a (110)-oriented L10 NiCu surface (14.0 Å film) was studied in PBE, where its work function Φ equals 4.64 eV.
The (0001) surface of corundum-type Ti2O3 (R-3c) (9.3 Å film) was studied in PBE, where its work function Φ equals 3.19 eV. In experiments on Ti2O3 (R-3c), the work function is 3.9 eV (single crystal, (10-12) face, UHV cleaved).
A (111) film of Co (about 8 Å thick, with Fe for the outermost Co) was studied in PBEsol, where its work function Φ equals 5.28 eV.
a (110)-oriented fcc Ca surface (Fm-3m) (17.4 Å film) was studied in PBE+D3(BJ), where its work function Φ equals 2.83 eV. In the lab, Ca (Fm-3m) shows a work function of 2.9 eV (approximate).
a (001)-oriented monoclinic IrCo surface (C2/m) (12.9 Å film) was studied in PBEsol, where its work function Φ equals 5.24 eV.
The (100) surface of VReSi4 (C2/m) (11.6 Å film) was studied in PBE, where its work function Φ equals 4.49 eV.
Within RPBE, a (010)-oriented orthorhombic AuCuSn8 surface (C222) (17.7 Å film) is found to have a work function Φ of 3.73 eV.
Within PBE, a (110) film of Li (about 10 Å thick) is found to have a work function Φ of 3.29 eV.
Within HSE06, a sheet of graphite (C) (P63/mmc) (3 layers) is found to have a work function Φ of 4.37 eV. Experimentally, C (graphene, P63/mmc) has a work function of 4.6 eV (monolayer).
Within optB88-vdW, an atomically thin sheet of monoclinic ZrSnSe4 (P2/m) (1 layer) is found to have a work function Φ of 6.04 eV.
Within PBE, a (010)-oriented orthorhombic CoFe surface (Cmmm) (4.0 Å film) is found to have a work function Φ of 4.81 eV.
A slab model of the (001) surface of ZrC (about 9 Å thick) was studied in LDA, where its work function Φ equals 4.26 eV.
Within PW91, the (010) surface of AgS (C2/c) (6.4 Å film) is found to have a work function Φ of 4.86 eV.
a (110)-oriented cubic TiTaRe2 surface (Fm-3m) (8.9 Å film) was studied in PBE, where its work function Φ equals 4.69 eV.
The (100) surface of α-ZrSi (Pnma) (13.9 Å film) was studied in r2SCAN, where its work function Φ equals 2.49 eV.
a (10-10)-oriented hexagonal PdCo2 surface (P63/mmc) (14.5 Å film) was studied in PBEsol, where its work function Φ equals 4.34 eV.